With DFT (r2SCAN), we obtain for cubic HfPtCuZn intermetallic in F-43m a unscreened plasma energy of free electrons of 5.04 eV, a lowest plasmon of 14.44 eV, a plasmonic quality −ε1/ε2 at 633 nm of 0.65, a sunlight absorbed by an opaque piece of 43 %, a daylight through a 10 nm film of 50 % and a mean interband ε2 from 800 to 2500 nm of 31.
With DFT (r2SCAN), we obtain for orthorhombic Ni<sub>2</sub>Si a plasma frequency of 4.38 eV, a rms Fermi velocity of 3.97 ×10⁵ m/s, a resistivity times mean free path of 11.6 ×10⁻¹⁶ Ω m², a lowest plasma frequency of 4.16 eV, a highest plasma frequency of 4.50 eV and a resistivity times mean free path along best axis of 10.5 ×10⁻¹⁶ Ω m². In experiments on it, the plasma energy is 2.4 eV (optical).
Calculations on orthorhombic C<sub>5</sub>H<sub>5</sub>Br<sub>2</sub>N<sub>3</sub> in Pbcn with r²SCAN+rVV10 yield a mean electron mass of 2.60 m_e.
With DFT (r2SCAN), we obtain for monoclinic Ca<sub>3</sub>Pt<sub>3</sub>Ga<sub>8</sub> intermetallic in C2/m a nearest neighbours (Pt–Ga) of 2.53 Å and a nearest neighbours (Ca–Ga) of 2.98 Å.
With DFT (r2SCAN), we obtain for Zr3O3N2 in Cmc21 an energy of formation of -2.8 eV/atom.
With hybrid DFT (HSE06), we obtain for orthorhombic SnSr<sub>3</sub>At<sub>2</sub> in Immm a theoretical least direct gap of 0.33 eV, a theoretical band gap with spin-orbit coupling of 0.29 eV and a theoretical least direct gap with spin-orbit coupling of 0.29 eV.
Calculations on orthorhombic Rh<sub>2</sub>TaGe (rhodium tantalum germanide) in Cmcm with DFT (r2SCAN) yield a wavelength (dip in reflectance) of 670 nm and a reflectance (dip in reflectance) of 49 %.
Calculations on monoclinic TlRb<sub>2</sub>Ge<sub>2</sub>Cl<sub>7</sub> in C2/m with r²SCAN+rVV10 yield an electron mass (along a) of 0.27 m_e, an electron mass (along b) of 0.29 m_e and an electron mass (normal to the ab plane) of 11 m_e.
With DFT (r2SCAN), we obtain for tetragonal Mn<sub>2</sub>ZrS<sub>4</sub> (manganese zirconium sulfide) in P4<sub>1</sub>22 a bulk over shear modulus of 2.69, a longitudinal sound speed of 5.30 km/s, a transverse sound speed of 2.64 km/s, a mean sound speed of 2.96 km/s, a Debye temperature of 320 K and a minimum lattice thermal conductivity of 0.77 W/(m K).
With DFT (r2SCAN), we obtain for monoclinic Au<sub>2</sub>InSn<sub>2</sub> intermetallic in P2<sub>1</sub>/m a volume of 24 Å³/atom.
Calculations on hexagonal Sr<sub>6</sub>AlSb<sub>2</sub> (strontium aluminum antimonide) in P-62m with r²SCAN+rVV10 yield a states at the Fermi level of 0.32 per eV per atom.
With DFT (r2SCAN), we obtain for orthorhombic Ca<sub>2</sub>SnO<sub>4</sub> (calcium tin oxide) in Imma a gap slope with pressure of 32.1 meV/GPa, a theoretical gap slope with log volume of -3.66 eV, a theoretical least direct gap slope with log volume of -3.90 eV and a hydrostatic bulk modulus of 114 GPa. In experiments on Ca2SnO4 (orthorhombic Pb2PtO4-type, Pbam), the bulk modulus is 125 GPa (300 K, high-pressure synchrotron powder XRD).
With hybrid DFT (HSE06), we obtain for rhombohedral Lu<sub>2</sub>NiTiO<sub>6</sub> (lutetium nickel titanium oxide) in R-3 a sizes of the largest moments within atomic spheres (Ni) of 1.71 μB.
Calculations on cubic Ti<sub>2</sub>WCu intermetallic in Fm-3m with DFT (r2SCAN) yield an interband ε2 (0.5 eV) of 56, an interband ε2 (0.75 eV) of 91, an interband ε2 (1 eV) of 49, an interband ε2 (1.25 eV) of 39, an interband ε2 (1.5 eV) of 35 and an interband ε2 (2 eV) of 30.
Calculations on CuNiP2O7 in P-1 with r²SCAN+U shifted to the HSE06 gap yield a refractive index at 589 nm (at 32° from c) of 1.68, a refractive index at 589 nm (nearly perpendicular to the ac plane) of 1.81 and a refractive index at 589 nm (at 31° from a) of 1.83.
Calculations on orthorhombic Y<sub>3</sub>WC<sub>3</sub> (yttrium tungsten carbide) in Cmcm with DFT (r2SCAN) yield a mean Bader charge (Y) of 1.78 e, a mean Bader charge (W) of 0.63 e and a mean Bader charge (C) of -1.99 e.
With DFT (r2SCAN), we obtain for tetragonal Hf<sub>2</sub>NbGa intermetallic in P4/mmm a quadrupole coupling size (Nb) of 62.9 MHz, a highest NQR line (Nb) of 10.5 MHz, a field gradient Vzz (Ga) of -3.43 ×10²¹ V/m², a field gradient's asymmetry (Ga) of 0.00, a quadrupole coupling size (Ga) of 14.2 MHz and a highest NQR line (Ga) of 7.09 MHz.
Calculations on AgAuSe4 in P2/c with DFT (r2SCAN) yield an elastic constant (C46) of -5.3 GPa.
Calculations on monoclinic C<sub>7</sub>H<sub>6</sub>Cu<sub>2</sub>I<sub>2</sub>N<sub>2</sub> in P2<sub>1</sub>/c with r²SCAN+rVV10 yield a nearest neighbours (N–H) of 1.01 Å, a nearest neighbours (C–H) of 1.08 Å, a nearest neighbours (C–N) of 1.32 Å, a nearest neighbours (Cu–N) of 1.98 Å and a nearest neighbours (Cu–I) of 2.55 Å.
Calculations on monoclinic Y<sub>5</sub>RbPo<sub>8</sub> in C2/m with r²SCAN+rVV10 yield a volume of 39 Å³/atom.
With DFT (r2SCAN), we obtain for monoclinic CaYSc<sub>2</sub>Se<sub>4</sub> (calcium yttrium scandium selenide) in P2/m a permittivity at 633 nm (ε1) of -1.8 and a permittivity at 633 nm (ε2) of 2.4.
Calculations on YSc2RhPd2Sn3 in Amm2 with DFT (r2SCAN) yield a colour CIELAB (L*) of 77, a colour CIELAB (a*) of -3, a colour CIELAB (b*) of 5 and a colour CIELAB (C*) of 6.
With DFT (r2SCAN), we obtain for orthorhombic Ca<sub>3</sub>Ge (calcium germanide) in Cmcm (remark: metallic, and in good metals electrons carry most of the heat) a bulk over shear modulus of 1.54, a longitudinal sound speed of 4.65 km/s, a transverse sound speed of 2.74 km/s, a mean sound speed of 3.04 km/s, a Debye temperature of 282 K and a minimum lattice thermal conductivity of 0.55 W/(m K).
Calculations on monoclinic PuTiF<sub>7</sub> (plutonium titanium fluoride) in P2<sub>1</sub> with r²SCAN shifted to the HSE06 gap yield a refractive index at 589 nm (nearly perpendicular to the ab plane) of 1.83, a refractive index at 589 nm (along b) of 2.03 and a refractive index at 589 nm (at 5° from a) of 2.08.
With DFT (r2SCAN), we obtain for monoclinic RuYGeSi in P2<sub>1</sub>/m a unscreened plasma energy of free electrons of 3.75 eV, a least unscreened plasma energy over polarisations of 2.92 eV, a lowest plasmon of 17.66 eV, a sunlight absorbed by an opaque piece of 52 %, a daylight through a 10 nm film of 31 % and a width of hyperbolic range of 0.00 eV.
With DFT (r2SCAN), we obtain for hexagonal Sr<sub>3</sub>PdGa<sub>3</sub>Ge<sub>2</sub> (strontium palladium gallium germanide) in P-62m a mean Bader basin volume (Sr) of 18.7 Å³, a mean Bader basin volume (Pd) of 25.0 Å³, a mean Bader basin volume (Ga) of 21.9 Å³ and a mean Bader basin volume (Ge) of 30.3 Å³.
With DFT (r2SCAN), we obtain for monoclinic La<sub>3</sub>NiAg intermetallic in C2/m a nearest neighbours (Ni–Ni) of 2.61 Å, a nearest neighbours (La–Ni) of 2.76 Å, a nearest neighbours (Ag–Ag) of 3.10 Å and a nearest neighbours (La–Ag) of 3.13 Å.
With r²SCAN+U, we obtain for TlHg2UCl6 in Fm-3m, #225 a quadrupole coupling size (Cl) of 14.4 MHz and a highest NQR line (Cl) of 7.20 MHz.
With DFT (r2SCAN), we obtain for TaFe2Rh in P4/mmm a field gradient Vzz (Ta) of 1.21 ×10²¹ V/m², a field gradient's asymmetry (Ta) of 0.00, a quadrupole coupling size (Ta) of 93.1 MHz, a highest NQR line (Ta) of 20.0 MHz, a field gradient Vzz (Fe) of 2.95 ×10²¹ V/m² and a field gradient's asymmetry (Fe) of 0.64.
With DFT (r2SCAN), we obtain for tetragonal Sr<sub>2</sub>Ag<sub>3</sub>Ga<sub>4</sub>Al intermetallic in P-4m2 a permittivity at 633 nm (ε1) of -7.9 and a permittivity at 633 nm (ε2) of 15.
With r²SCAN+rVV10, we obtain for K3AgSe4 in Immm a plasma frequency of 2.46 eV, a rms Fermi velocity of 3.76 ×10⁵ m/s, a resistivity times mean free path of 36.7 ×10⁻¹⁶ Ω m², a lowest plasma frequency of 0.49 eV, a highest plasma frequency of 4.17 eV and a resistivity times mean free path along best axis of 13.4 ×10⁻¹⁶ Ω m².
With r²SCAN shifted to the HSE06 gap, we obtain for tetragonal BaLaCuO<sub>4</sub> (barium lanthanum copper oxide) in I4mm a refractive index at 589 nm (across c) of 4.41 and a refractive index at 589 nm (along c) of 3.16.